Computed values

| formula | symmetry | theory | remark | V/N [Å3/atom] | observed |
|---|---|---|---|---|---|
| Sr2AgAu5Ga8 | I4mm, no. 107 | PBEsol | - | 20.3 | - |
| Cs3KV4N8 | P-4m2, no. 115 | PBEsol | - | 17.6 | - |
| cubic CdSe | F-43m, no. 216 | Stillinger-Weber (force field) | - | 27.7 | CdSe (P63mc): volume = 28.05 Å³/atom (diffraction) |
| MgB2C2 | Pnnm, no. 58 | r2SCAN+D3(BJ) | - | 9.1 | - |
| Sr2NH | Fd-3m, no. 227 | LDA | - | 18.5 | - |
| Be2FeRuSi2 | Amm2, no. 38 | PBEsol | doubtful: it relaxed to a cell whose proportions differ from the given one's by over 8% | 10.4 | - |
| In2BiS | Fddd, no. 70 | HISS | - | 26.2 | - |
| LaSc3Al4O12 | Im-3m, no. 229 | MACE-MPA-0 (machine-learned potential) | - | 10.0 | - |